Simulation summary

With DFT (LDA), we obtain for ordered ZnGe0.5Si0.5Sb0.5P1.5 (P1) a harmonic average of the effective mass of holes over crystal directions of 0.192 m_e. With optPBE-vdW, we obtain for TaOsRh2 intermetallic (C2/m) a near-Fermi-level density of states (DOS, window half-width ≈ 0.4 eV) of 0.737 states/eV per atom. With optB88-vdW, we obtain for ordered Mg0.5Cd0.5MoN2 (P-3m1) (lattice fixed to that of MgZnMo2N4) a calculated lowest direct band-gap energy E_dir of 1.534 eV. Calculations on Li4NCl (R-3m) ((0001) biaxial strain, ε = +0.5%) with DFT-PBEsol yield a unit-cell parameter a of 3.630 Å, a lattice parameter c of 19.59 Å, a density ρ of 1.721 g/cm3, a mean nearest-neighbour (NN) spacing of 2.070 Å, a d_min(N–first shell) of 1.901 Å and a maximum first-shell N–neighbour separation r_max of 2.108 Å. In the lab, unstrained Li4NCl (R-3m) shows a = 3.662, c = 19.772 Å (powder).